Computed values

Formula & Symmetry & Case & Method & Remark & Result & experimental value \\
\hline
Ga1 In3 N4 & #215 & - & PBE0 & - & calculated smallest direct gap 1.686 eV & - \\
C1 Ge1 Si1 Sn1 & #8 & - & PBEsol & - & density of states within about 0.2 eV of the Fermi level 0.310 states/eV per atom & - \\
Co1 Cu1 Si2 & #26 & - & PBEsol & - & lattice constant a 3.323 Å; lattice constant b 5.656 Å; lattice constant c 5.185 Å; density 6.088 g/cm³; mean distance to the nearest neighbour 2.278 Å; shortest distance from Co to its first shell of neighbours 2.241 Å & - \\
Ca2Mg4AsBi3 & P3m1 & - & r2SCAN & - & volume 28.3 Å³/atom & - \\
Sb2 Se3 & - & two-dimensional (2D) nanosheet & HSE06@PBE & - & calculated band gap 0.98 eV & - \\
MoCo2Al & P4/mmm & - & PBE & doubtful & magnetic moment 0.48 μB/atom & - \\
As2 La1 Li1 V1 & #47 & ferromagnetic (001) planes stacked antiferromagnetically & PBEsol & - & magnetic moment 0.00 μB/atom & - \\
Sm-type Li & - & - & BLYP & - & volume 19.5 Å³/atom & volume 21.06 Å³/atom (20 K, diffraction) \\
stage-2 LiC12 & - & -1.2% [1-100] uniaxial strain & GFN1-xTB (tight binding) & - & density of states within about 0.4 eV of the Fermi level 0.109 states/eV per atom; energy relative to the unstrained cell 3.653 meV/atom; uniaxial stress, positive in tension -11.63 GPa & - \\
CdI2-type PtSe2 & - & - & LDA+SOC & - & density of states within about 0.2 eV of the Fermi level 0.253 states/eV per atom & - \\
Ca1 Cl4 Zn1 & - & two-dimensional (2D) nanosheet, in-plane ε_xx = ε_yy = +3% & revPBE+D3 & - & electron affinity 3.82 eV & - \\
Cd1 Mn1 O2 & #166 & (0001) plane strained biaxially by +0.75% & revPBE & not the ground state & magnetic moment 1.24 μB/atom & - \\
D022 VAl3 & - & (001) plane strained biaxially by +1.2% & LDA & - & density of states within about 0.2 eV of the Fermi level 0.257 states/eV per atom; mean Fermi velocity 1.962 10⁵ m/s; energy relative to the unstrained cell 4.068 meV/atom; mean in-plane stress, positive in tension 3.792 GPa & - \\
B1 P1 & #187 & relaxed from the WC structure type & MACE-MPA-0 (machine-learned potential) & doubtful: it includes the strain energy of another functional's geometry & energy relative to the wurtzite structure 1437 meV/atom & - \\
TiMoC & R3m & - & PBE & - & lattice constant a 3.050 Å; lattice constant c 14.30 Å; density 6.737 g/cm³; mean distance to the nearest neighbour 2.107 Å & - \\
GeSiO4 & P1 & C2 order with 75% unlike pairs & PBE+D3(BJ) & - & energy relative to the P21 order -1.031 meV/atom & - \\